{"formula": "Ga2In2Se3Te", "sg": "Fmm2, no. 42", "xc": "PET-OMat-S (machine-learned potential)", "cell volume per atom [A^3/atom]": 28.1}
{"formula": "ZnMn2O4", "sg": "I41/a, no. 88", "xc": "PBEsol", "remark": "not the ground state", "cell volume per atom [A^3/atom]": 10.6, "measured": "ZnMn2O4 (I41/amd): volume 10.80 Å³/atom (diffraction)"}
{"formula": "CuAlSiO4", "sg": "I212121", "case": "at 3 GPa", "xc": "rigid-ion Morse (force field)", "cell volume per atom [A^3/atom]": 9.6}
{"formula": "InTlMg10", "sg": "C2, no. 5", "case": "-1.2% (001) biaxial strain", "xc": "PBE", "cell volume per atom [A^3/atom]": 22.9}
{"formula": "Al2AsP", "sg": "R3m, no. 160", "xc": "PBEsol", "cell volume per atom [A^3/atom]": 21.6}
{"formula": "L10 NiFe", "sg": "P4/mmm, no. 123", "case": "+2% (001) biaxial strain", "xc": "EAM (force field)", "cell volume per atom [A^3/atom]": 10.4, "measured": "unstrained NiFe (P4/mmm): volume 11.49 Å³/atom (diffraction)"}
{"formula": "cubic hafnium oxide", "case": "external pressure of 4 GPa", "xc": "PET-OMat-S (machine-learned potential)", "cell volume per atom [A^3/atom]": 10.7, "measured": "HfO2 (Fm-3m) at ambient pressure: volume 11.15 Å³/atom (diffraction)"}
{"formula": "Zn2SSe", "sg": "R3m, no. 160", "case": "-1.2% [0001] uniaxial strain", "xc": "PBE", "cell volume per atom [A^3/atom]": 21.9}
{"formula": "WZrN2", "sg": "P-6, no. 174", "case": "-2% (0001) biaxial strain", "xc": "PBE", "cell volume per atom [A^3/atom]": 11.5}
{"formula": "TiWO5", "sg": "Pmn21", "case": "+1.2% biaxial strain in the (001) plane", "xc": "r²SCAN", "cell volume per atom [A^3/atom]": 13.4}
{"formula": "MnCaSO2", "sg": "P4/mmm, no. 123", "xc": "PET-OMat-S (machine-learned potential)", "cell volume per atom [A^3/atom]": 14.6}
{"formula": "CuAu-ordered AlGaN2", "sg": "P-4m2, no. 115", "xc": "LDA", "cell volume per atom [A^3/atom]": 10.7}